Calculations on Cd7S5Se2 (No. 119) with DFT-PBEsol yield a cell volume per atom of 25.7 Å3/atom. Calculations on lanarkite (O5Pb2S) (uniaxially strained by -2% along [010]) with MACE-MPA-0 (machine-learned potential) yield a cell volume per atom of 16.6 Å3/atom. As measured, unstrained O5Pb2S (C2/m) has a volume of 15.61 Å³/atom (diffraction). Calculations on MgNiO2 (No. 12) (biaxially strained by +1.5% in the (001) plane) with rigid-ion Morse (force field) yield a cell volume per atom of 9.5 Å3/atom. With PBE+D3(BJ), we obtain for NbReS4 (No. 187) a cell volume per atom of 17.7 Å3/atom. With EAM (force field), we obtain for NiPd (P-6m2) a cell volume per atom of 13.3 Å3/atom. Calculations on ordered CdS0.75Se0.25 (No. 215) (uniaxially strained by +2% along [110]) with Stillinger-Weber (force field) yield a cell volume per atom of 25.8 Å3/atom. With DFT-PBE, we obtain for NiAs-type MoN (P63/mmc) (+1.2% uniaxial strain along [0001]) a cell volume per atom of 10.1 Å3/atom. In the lab, unstrained MoN (P63mc) shows a volume of 10.01 Å³/atom (diffraction). Calculations on 6H-CGe (initial symmetry P63mc) with PBEsol+D3(BJ) yield a cell volume per atom of 11.8 Å3/atom. Calculations on wurtzite InSb (uniaxially strained by -0.75% along [1-100]) with DFT-PBEsol yield a cell volume per atom of 34.6 Å3/atom. In the lab, unstrained InSb (F-43m) shows a volume of 33.85 Å³/atom (diffraction). With DFT-PBEsol, we obtain for O5SiW (No. 51) a cell volume per atom of 10.9 Å3/atom. With SevenNet-0 (machine-learned potential), we obtain for Cu2InKO4 (No. 38) a cell volume per atom of 13.5 Å3/atom. Calculations on O2Si (No. 180) with DFT-PBE yield a cell volume per atom of 14.0 Å3/atom. In the lab, it shows a volume of 13.23 Å³/atom (diffraction).